Relaxed structures from a DFT study of interstitial Zn in BeO (P63mc)

They can include metastable forms and reference structures, such as a clean host or a free molecule. Learned potentials proposed many of the starting structures, and made any amorphous part.

A periodic cell (Be52O52Zn, charge -1, net moment 1 μB), relaxed in r2SCAN with forces of up to 0.40 eV/Å left:
105
Lattice="6.7271 6.991 0 -2.6908 9.3213 0 4.0363 2.3303 8.741" pbc="T T T"
Be 1.319 3.833 0.002
Be 5.38 6.238 0.004
Be -1.318 8.546 0.003
Be 0.024 10.823 0.009
Be 2.731 10.851 0.031
Be 1.345 13.176 0.015
Be 4.038 13.229 0.013
Zn 7.025 8.387 1.44
O 3.73 8.367 1.551
O 5.363 11.213 1.563
O 1.3 3.83 1.668
O 4.034 3.855 1.661
O 2.655 6.119 1.651
O 0.052 6.214 1.651
O 5.343 6.255 1.668
O -1.253 8.413 1.678
O 1.301 8.509 1.655
O 0.2 10.825 1.676
O 2.783 10.854 1.659
O 3.991 13.296 1.659
Be 2.683 3.037 2.196
Be 1.341 5.383 2.182
Be 4.022 5.394 2.181
Be 0.041 7.698 2.203
Be 2.559 7.67 2.179
O 5.593 9.186 2.157
Be 4.222 10.01 2.153
Be 1.491 10.058 2.184
Be 2.717 12.405 2.178
Be 5.356 12.587 2.178
Be 4.031 14.83 2.198
Be 5.034 7.768 2.313
Be 6.544 10.374 2.33
Be -0.982 9.894 2.381
O 1.357 5.415 3.837
O 4.036 5.399 3.842
O 2.674 7.732 3.845
O 1.394 10.059 3.84
O 2.708 12.412 3.84
O 5.393 12.449 3.84
O 4.05 14.762 3.849
O 2.704 3.07 3.855
O 0.025 7.726 3.866
O 5.32 7.682 3.939
O 4.052 10.083 3.866
O 6.755 10.17 3.948
O 5.512 16.994 3.98
Be 6.754 8.511 4.28
Be 2.726 10.836 4.347
Be 1.368 3.88 4.399
Be 4.046 3.854 4.353
Be 2.689 6.194 4.364
Be 5.388 6.174 4.398
Be 1.356 8.519 4.391
Be 4.027 8.533 4.409
Be 0.065 10.841 4.417
Be 5.371 10.88 4.412
Be 4.058 13.209 4.352
Be 6.746 13.178 4.392
Be 5.41 15.475 4.444
O 4.049 3.863 6.019
O 2.686 6.212 5.997
O 5.406 6.178 6.026
O 1.342 8.534 6.032
O 4.04 8.526 6.039
O 6.744 8.513 6.008
O 2.701 10.826 5.978
O 5.372 10.872 6.039
O 8.08 10.872 6.021
O 4.08 13.2 5.978
O 6.751 13.184 6.039
O 6.754 17.839 6.034
O 5.394 15.488 6.074
Be 2.771 12.37 6.439
Be 2.655 3.068 6.503
Be 4.037 5.469 6.495
Be 5.401 7.744 6.545
Be 6.72 10.062 6.529
Be 8.079 7.742 6.559
Be 2.691 7.769 6.553
Be 1.363 10.088 6.569
Be 4.041 10.077 6.563
Be 5.404 12.413 6.572
Be 8.09 12.41 6.575
Be 4.045 14.723 6.58
Be 6.743 14.733 6.59
O 2.83 12.342 7.998
O 4.019 5.486 8.09
O 9.355 10.061 8.095
Be 4.075 3.843 8.248
O 6.724 5.396 8.228
O 5.379 7.728 8.201
O 8.075 7.739 8.218
O 2.683 7.808 8.167
O 6.688 10.043 8.154
O 4.048 10.069 8.196
O 5.43 12.404 8.21
O 8.095 12.409 8.215
O 6.743 14.744 8.229
O 8.079 17.107 8.215
Be 4.045 8.531 8.734
Be 6.715 8.503 8.731
Be 5.384 10.842 8.734
Be 8.023 10.821 8.722
Be 9.423 13.254 8.731

A periodic cell (Be52O52Zn, charge +1, net moment 1 μB), relaxed in r2SCAN with forces of up to 0.40 eV/Å left:
105
Lattice="6.7271 6.991 0 -2.6908 9.3213 0 4.0363 2.3303 8.741" pbc="T T T"
Be 1.336 8.55 0.005
Be 1.348 13.172 0.008
Be 4.225 7.084 1.353
O 5.353 5.897 1.454
O 3.77 8.656 1.454
O 1.415 3.952 1.649
O 2.821 6.285 1.611
O -1.374 8.546 1.645
O 7.008 8.694 1.577
O 5.414 10.843 1.65
O 2.7 10.891 1.646
O 4.08 13.15 1.647
O 0.033 6.216 1.65
O 1.275 8.553 1.666
O 0.061 10.863 1.65
O 1.343 13.13 1.666
Be 2.704 3.076 2.193
Be 1.37 5.461 2.181
Be -0.038 7.765 2.188
Be -1.244 10.104 2.185
Be 1.363 10.114 2.188
Be 4.027 10.128 2.158
Be 6.82 10.169 2.179
Be 2.718 12.401 2.191
Be 5.414 12.403 2.183
Be 4.056 14.688 2.162
Be 4.08 5.251 2.269
Be 2.563 7.881 2.261
Zn 5.623 7.888 2.471
O 2.705 3.096 3.848
O 1.384 5.454 3.819
O -0.004 7.764 3.831
O 1.363 10.091 3.84
O 4.059 10.065 3.813
O 6.761 10.094 3.846
O 2.709 12.414 3.841
O 5.402 12.415 3.827
O 4.026 14.758 3.818
O 4.06 5.407 3.861
O 2.693 7.784 3.852
O 8.086 7.767 3.852
O 5.433 7.781 4.287
Be 4.052 3.846 4.405
Be 1.376 3.895 4.371
Be 2.719 6.221 4.381
Be 1.331 8.543 4.391
Be 0.025 10.868 4.378
Be 2.715 10.862 4.365
Be 5.397 10.864 4.364
Be 4.053 13.191 4.366
Be 6.736 13.204 4.36
Be 5.379 15.524 4.37
Be 5.398 6.173 4.475
Be 4.025 8.556 4.474
Be 6.809 8.579 4.519
O 4.037 3.858 6.048
O 2.718 6.221 6.011
O 1.345 8.527 6.018
O 9.443 8.53 6.034
O 2.715 10.871 6.002
O 5.391 10.866 6.009
O 8.094 10.888 6.028
O 4.054 13.192 6.012
O 6.735 13.203 6
O 5.38 15.52 6.013
O 5.395 6.154 6.093
O 4.006 8.565 6.094
O 6.791 8.568 6.114
Be 8.097 7.737 6.549
Be 5.381 7.753 6.528
Be 1.393 10.075 6.519
Be 6.734 10.116 6.544
Be 5.395 12.42 6.542
Be 8.091 12.463 6.514
Be 6.728 14.751 6.548
Be 2.694 3.089 6.551
Be 4.042 5.419 6.577
Be 2.691 7.764 6.581
Be 4.044 10.106 6.577
Be 2.713 12.414 6.55
Be 4.051 14.728 6.581
O 8.082 12.484 8.147
O 4.037 5.429 8.204
O 6.74 5.414 8.223
O 8.065 7.731 8.174
O 2.707 7.751 8.221
O 5.38 7.756 8.2
O 4.052 10.101 8.22
O 6.711 10.096 8.17
O 2.709 12.407 8.19
O 5.403 12.419 8.198
O 6.731 14.762 8.202
O 8.135 17.045 8.151
O 9.383 10.059 8.273
Be 9.487 8.4 8.591
Be 6.697 8.518 8.605
Be 8.003 10.986 8.59
Be 4.088 3.894 8.731
Be 5.397 6.206 8.73
Be 4.042 8.543 8.733
Be 2.709 10.866 8.729
Be 4.057 13.188 8.738
Be 6.728 13.221 8.73
Be 9.44 13.202 8.735
Be 8.097 15.501 8.736

A periodic cell (Be52O52Zn, charge +2), relaxed in r2SCAN with forces of up to 0.22 eV/Å left:
105
Lattice="6.7271 6.991 0 -2.6908 9.3213 0 4.0363 2.3303 8.741" pbc="T T T"
Be -0.028 1.588 0.035
Be 1.339 3.91 0
Be 0.007 6.171 0.013
Be 2.711 6.196 0.005
Be 5.372 6.226 0.001
Be 4.071 8.55 0.007
Be 2.743 10.9 0.016
Be 1.367 13.238 0.011
Be 4.026 13.188 0.012
Be -1.47 8.456 0.15
Be 1.504 8.46 0.132
Be 0.024 11.042 0.142
O 1.346 3.899 1.637
O 0.008 6.233 1.635
O 2.696 6.222 1.639
O 5.394 6.225 1.638
O 4.05 8.548 1.646
O 6.743 8.552 1.649
O 2.69 10.881 1.648
O 5.388 10.881 1.635
O 4.042 3.897 1.658
O -1.347 8.535 1.698
O 1.365 8.547 1.678
O 0.016 10.901 1.689
O 4.034 13.204 1.661
Be 2.683 3.145 2.204
Be 1.359 5.447 2.182
Be 4.045 5.464 2.173
Be 0.009 7.764 2.217
Be 2.722 7.758 2.21
Be 5.394 7.768 2.187
Be -1.344 10.112 2.221
Be 1.356 10.109 2.212
Be 4.052 10.097 2.17
Be 6.733 10.113 2.182
Be 2.687 12.441 2.197
Be 5.393 12.43 2.169
Be 4.017 14.756 2.211
O 2.658 3.119 3.815
O 1.356 5.446 3.824
O 4.036 5.48 3.804
O 0.007 7.779 3.837
O 2.694 7.784 3.832
O 5.399 7.771 3.826
O 8.076 7.783 3.844
O 1.34 10.104 3.83
O 4.05 10.092 3.817
O 6.714 10.101 3.829
O 5.404 12.432 3.818
O 4.045 14.775 3.831
O 2.686 12.438 3.89
Be 3.948 3.952 4.293
Be 4.052 8.517 4.334
Be 2.693 10.827 4.319
Be 5.383 10.88 4.318
Be 4.089 13.242 4.316
Be 6.763 13.225 4.334
Be 1.318 3.896 4.362
Be 2.688 6.239 4.36
Be 5.389 6.221 4.358
Be 1.347 8.552 4.373
Be 6.73 8.551 4.373
Be -0.002 10.895 4.367
Be 5.392 15.558 4.375
O 3.742 4.071 5.909
O 5.394 6.192 6.018
O 2.665 6.276 6.015
O 1.332 8.545 6.023
O 4.064 8.479 5.998
O 6.725 8.554 6.03
O 9.434 8.584 6.023
O 2.714 10.681 5.982
O 5.34 10.897 6.041
O 7.993 10.896 6.019
O 6.794 13.235 5.994
O 4.233 13.296 5.981
O 5.409 15.579 6.026
Zn 2.56 12.523 6.33
Be 4.054 9.955 6.398
Be 5.524 12.489 6.397
Be 3.982 5.526 6.54
Be 5.407 7.739 6.545
Be 2.669 7.779 6.546
Be 8.089 7.794 6.55
Be 9.323 10.135 6.539
Be 8.097 12.446 6.546
Be 4.087 14.819 6.549
Be 6.739 14.781 6.549
Be 1.316 10.059 6.552
Be 6.72 10.092 6.558
Be 4.072 11.638 7.731
O 4.05 5.434 8.195
O 6.739 5.467 8.215
O 2.699 7.79 8.205
O 5.384 7.786 8.198
O 8.085 7.78 8.204
O 6.758 10.088 8.214
O 9.449 10.111 8.195
O 4.052 10.164 8.19
O 5.341 12.39 8.191
O 8.075 12.431 8.207
O 6.721 14.748 8.21
O 8.065 17.082 8.216
O 2.805 12.373 8.312
Be 9.425 13.215 8.738

A periodic cell (Be52O52Zn, charge -2), relaxed in r2SCAN with forces of up to 0.21 eV/Å left:
105
Lattice="6.7271 6.991 0 -2.6908 9.3213 0 4.0363 2.3303 8.741" pbc="T T T"
Be 2.645 6.205 0.032
Be 5.324 6.217 0.014
Be 3.994 8.528 0.025
Be 1.292 13.184 0.015
Be 3.998 13.186 0.049
Be 1.27 3.864 0.064
Be -0.04 6.209 0.051
Be 2.648 10.841 0.071
Be 5.345 10.856 0.094
O 1.401 8.458 1.542
O 6.421 8.623 1.464
O 0.056 10.953 1.512
O -1.456 8.485 1.59
O 1.309 3.856 1.697
O 4.007 3.879 1.678
O -0.038 6.204 1.673
O 2.644 6.174 1.677
O 5.305 6.21 1.653
O 3.95 8.528 1.666
O 2.634 10.834 1.696
O 5.272 10.925 1.681
O 3.973 13.194 1.674
Be 5.333 7.784 2.139
Be 2.666 3.082 2.203
Be 1.285 5.405 2.215
Be 3.993 5.411 2.198
Be 2.676 7.725 2.188
Be 0.006 7.851 2.168
Be 1.209 9.983 2.167
Be 4.01 10.1 2.207
Be 2.641 12.38 2.202
Be 5.338 12.421 2.204
Be 3.955 14.747 2.165
Be -0.927 9.918 2.327
Be 6.922 9.807 2.364
O 7.749 8.596 3.277
Be 0.198 9.184 3.68
O 0.322 7.617 3.827
O 5.36 7.769 3.84
O 3.834 14.679 3.796
O 2.692 3.119 3.887
O 1.348 5.401 3.867
O 3.994 5.386 3.859
O 2.818 7.664 3.87
O 1.558 9.863 3.948
O 4.038 10.094 3.882
O 2.646 12.364 3.868
O 5.328 12.51 3.876
O 6.585 10.304 3.973
Be 6.605 8.694 4.332
Be 2.243 1.574 4.358
Be 4.008 3.836 4.401
Be 1.3 3.906 4.406
Be 2.691 6.142 4.391
Be 5.292 6.204 4.367
Be 4.066 8.54 4.387
Be 2.686 10.825 4.413
Be 5.291 10.969 4.416
Be 3.961 13.203 4.386
Be 6.737 13.178 4.4
Zn 5.174 15.819 4.495
Be 1.611 8.351 4.557
O 4.005 3.887 6.048
O 2.659 6.199 6.05
O 5.348 6.219 6.031
O 6.677 8.554 6.036
O 3.977 13.207 6.046
O 1.347 8.483 6.123
O 4.007 8.536 6.053
O 9.362 8.574 6.081
O 2.65 10.863 6.061
O 5.311 10.896 6.073
O 8.037 10.883 6.05
O 6.701 13.187 6.056
O 5.333 15.45 6.397
Be 2.646 3.104 6.573
Be 4.003 5.438 6.58
Be 2.691 7.735 6.648
Be 5.354 7.765 6.589
Be 8.045 7.752 6.614
Be 1.279 10.093 6.557
Be 3.988 10.095 6.591
Be 6.685 10.104 6.557
Be 2.641 12.413 6.577
Be 5.338 12.438 6.577
Be 8.041 12.416 6.602
Be 3.965 14.733 6.66
Be 6.7 14.712 6.666
O 3.987 5.462 8.19
O 5.339 7.761 8.237
O 3.984 10.082 8.214
O 6.693 10.075 8.187
O 9.342 10.077 8.178
O 2.632 12.417 8.195
O 5.348 12.42 8.192
O 8.033 12.409 8.238
O 8.002 17.065 8.21
O 6.624 5.431 8.263
O 2.665 7.759 8.254
O 8.017 7.774 8.27
O 6.714 14.712 8.301
Be 3.942 3.895 8.722
Be 2.612 10.871 8.738
Be 5.359 10.852 8.702
Be 3.981 13.204 8.717

A periodic cell (Be52O52Zn, charge -1, net moment 1 μB), relaxed in r2SCAN with forces of up to 0.15 eV/Å left:
105
Lattice="6.7271 6.991 0 -2.6908 9.3213 0 4.0363 2.3303 8.741" pbc="T T T"
Be 0.018 6.203 0.009
Be 2.712 10.874 0.013
O -1.17 10.005 0.133
Be -1.44 8.419 0.238
Be 1.475 8.468 0.157
Be 0.061 11.043 0.233
O 1.364 3.901 1.628
O 4.053 3.925 1.641
O 2.694 6.231 1.639
O 5.392 6.241 1.62
O 4.032 8.541 1.631
O 5.398 10.88 1.612
O 4.027 13.196 1.639
O 0.024 6.195 1.653
O 1.365 8.52 1.728
O 6.697 8.573 1.661
O 2.717 10.878 1.657
O -1.352 8.423 1.805
O 0.094 10.976 1.793
Be -1.333 10.103 2.114
Be 4.065 10.094 2.145
Be 5.395 12.421 2.147
Be 2.706 3.172 2.225
Be 1.358 5.438 2.189
Be 4.051 5.482 2.155
Be 2.72 7.766 2.231
Be 5.393 7.795 2.179
Be 1.368 10.102 2.215
Be 6.747 10.097 2.154
Be 2.69 12.432 2.175
Be 3.997 14.75 2.213
Be 0.01 7.718 2.264
O 2.67 3.137 3.813
O 1.357 5.449 3.836
O 4.031 5.504 3.77
O 5.38 7.795 3.827
O 8.072 7.777 3.819
O 1.305 10.065 3.794
O 4.064 10.09 3.75
O 6.763 10.103 3.779
O 2.678 12.44 3.808
O 5.4 12.421 3.755
O 3.993 14.817 3.788
O -0.003 7.742 3.883
O 2.698 7.789 3.857
Be 3.992 3.948 4.287
Be 6.742 8.556 4.338
Be 2.67 10.82 4.257
Be -0.005 10.89 4.336
Be 5.413 10.86 4.26
Be 4.064 13.264 4.257
Be 1.347 3.897 4.376
Be 2.691 6.238 4.39
Be 5.368 6.248 4.358
Be 1.334 8.543 4.404
Be 4.047 8.572 4.388
Be 6.716 13.186 4.398
Be 5.368 15.554 4.365
O 3.78 4.085 5.808
O 2.605 10.54 5.759
O 5.464 10.816 5.85
O 4.272 13.466 5.756
O 2.663 6.277 6.031
O 5.379 6.252 6.006
O 1.294 8.497 6.045
O 4.063 8.565 6.035
O 6.743 8.551 6.003
O 9.418 8.574 5.997
O 8.04 10.88 6.019
O 6.709 13.165 6.042
O 5.407 15.612 6.022
Be 4.015 10.274 6.403
Be 5.202 12.357 6.382
Be 2.706 3.149 6.518
Be 4.019 5.471 6.527
Be 2.693 7.81 6.546
Be 5.383 7.799 6.534
Be 8.091 7.805 6.532
Be 1.327 10.075 6.513
Be 6.731 10.098 6.506
Zn 2.683 12.432 6.509
Be 8.054 12.436 6.544
Be 6.694 14.724 6.542
Be 4.059 14.809 6.506
Be 3.991 11.695 7.897
O 4.05 5.459 8.196
O 6.748 5.458 8.217
O 2.7 7.791 8.212
O 5.396 7.787 8.198
O 8.086 7.789 8.198
O 6.739 10.098 8.2
O 9.421 10.108 8.193
O 8.078 12.432 8.207
O 6.712 14.743 8.214
O 8.077 17.075 8.226
O 4.058 10.13 8.356
O 5.37 12.399 8.392
Be 4.113 3.851 8.668
Be 5.385 6.234 8.72
Be 6.743 8.544 8.73
Be 9.425 8.571 8.718
Be 8.101 10.877 8.726
Be 9.435 13.208 8.719
Be 8.059 15.517 8.732
Be 5.398 15.569 8.731
